When Zn2Mo3O8 (P63mc) is measured, the band gap is 1.55 eV (single crystal, photoelectrochemical photocurrent spectrum).
Q: What does r2SCAN give for Zn₂Mo₃O₈ (space group P6₃mc)?
A: The band gap at 300 K in r2SCAN+U is 1.67 eV.